Simulation summary

Calculations on ordered VW$_{0.5}$Mo$_{0.5}$Se$_4$ [P$\bar{6}$m2, hexagonal] (keeping the V$_2$WMoS$_8$ lattice) with rev-vdW-DF2 yield a ⟨d$_{NN}$⟩ of 2.470 Å and a mean Se-site bond distance (CN = 3) of 2.470 Å.
With SCAN, we obtain for ordered PbS$_{0.5}$Se$_{0.5}$ [R3m, rhombohedral] (remark: doubtful: it includes the strain energy of another functional's geometry) a ΔE$_f$ of -0.34 eV atom⁻¹.
Calculations on T′-La$_2$CuO$_4$ [I4/mmm, tetragonal] with CHGNet 0.3.0 (machine-learned potential) yield a cell volume per atom of 14.6 Å³/atom. In experiments on La2CuO4 (Cmce), the volume is 13.58 Å³/atom (diffraction).
With rigid-ion Morse (force field), we obtain for the scandium zinc oxide Sc$_2$ZnO$_4$ [R3m, rhombohedral] (remark: without LO-TO splitting) a maximum zone-center phonon frequency (no LO-TO splitting) of 882 1/cm.
Calculations on the cadmium zinc telluride Cd$_2$ZnTe$_3$ [Imm2, orthorhombic] (+1.5% axial strain in the [001] direction) with MACE-MPA-0 (machine-learned potential) yield a cell volume per atom of 34.4 Å³/atom.
Calculations on ordered In$_{0.5}$AlGa$_{0.5}$S$_3$ [R3, rhombohedral] ((11$\bar{2}$0) plane strained biaxially by +3.6%) with DFT-LDA yield a cell volume per atom of 18.8 Å³/atom.
With DFT-LDA, we obtain for Ce$_3$In intermetallic [Pm$\bar{3}$m, cubic] a net magnetization of 0.23 μB/atom.
With r2SCAN+D3(BJ), we obtain for BeBrCl [Ima2, orthorhombic] an a of 5.358 Å, a lattice parameter b of 5.408 Å, a c of 10.03 Å, a calculated density of 2.841 g/cm^3, a ⟨d$_{NN}$⟩ of 2.080 Å and a minimum distance from Cl to its nearest neighbors of 2.025 Å.
With GGA-PBEsol, we obtain for InGa$_3$N$_3$As [P3m1, trigonal] a cell volume per atom of 14.9 Å³/atom.
With DFT-LDA, we obtain for CaZn$_2$NSb [Pmmm, orthorhombic] (4.5 GPa) a density of states within about 0.2 eV of the Fermi energy of 0.272 states/eV per atom.
Calculations on ordered PtIn$_{1.5}$Ga$_{0.5}$ [P$\bar{4}$m2, tetragonal] with MACE-MPA-0 (machine-learned potential) yield a VRH shear modulus G of 22.12 GPa, a Young's modulus E in the Hill approximation of 61.01 GPa, a c$_{11}$ of 118.3 GPa, a c$_{12}$ of 63.62 GPa, a c$_{13}$ of 71.02 GPa and a c$_{33}$ of 109.5 GPa.
Calculations on Ca3BiTaO7 [I4mm] (at 1 GPa) with PBE+D3(BJ) yield a cell volume per atom of 15.8 Å³/atom.
Calculations on Al$_3$P$_2$As [P3m1, trigonal] with GW (G0W0@PBE) yield a theoretical E$_g$^dir of 3.153 eV.
With r²SCAN, we obtain for the barium lead titanium oxide BaPb$_2$Ti$_3$O$_9$ [Cmmm, orthorhombic] a theoretical E$_g$^dir of 2.171 eV.
With GGA-PBEsol, we obtain for 2H-CuAlO$_2$ [P6$_3$/mmc, hexagonal] (15 GPa) a lowest optical phonon frequency at Γ (imaginary shown as negative) of 62.10 1/cm and an average electronic part of the relative permittivity of 5.857. As measured, CuAlO2 (R-3m) at ambient pressure has an electronic permittivity of 3.6 (single crystal, along c, refractive index from interference fringes).
With PET-OMat-S (machine-learned potential), we obtain for WMoO6 [Pmm2] (remark: without LO-TO splitting) a maximum zone-center phonon frequency (no LO-TO splitting) of 917 1/cm.